ScSnIO$_6$ (P312), +1.2% (0001) biaxial strain by r2SCAN meta-GGA → average volume per atom 14.3 A^3/atom
Ti$_4$NiCu (P4/mmm) by HSE06 hybrid DFT → average volume per atom 14.9 A^3/atom
TiSi2-type TiGe$_2$ by PET-OMat-S (machine-learned potential) → average volume per atom 16.2 A^3/atom; vs observed: volume = 15.97 Å³/atom (diffraction)
Cd$_3$Mg$_3$S$_5$Te (P3m1) by r²SCAN+SOC → average volume per atom 25.5 A^3/atom
3R-NbSe$_2$ (R3m) by DFT-LDA → average volume per atom 20.4 A^3/atom; vs observed: volume = 21.62 Å³/atom (diffraction)
Sn$_2$AsI (R$\bar{3}$m) by OFR2 → average volume per atom 29.8 A^3/atom
SnPb$_2$SSe$_2$ (P$\bar{3}$m1) by MS1 → average volume per atom 27.8 A^3/atom
Pb$_4$S$_2$SeTe (P4mm) by DFT (PBEsol) → average volume per atom 28.6 A^3/atom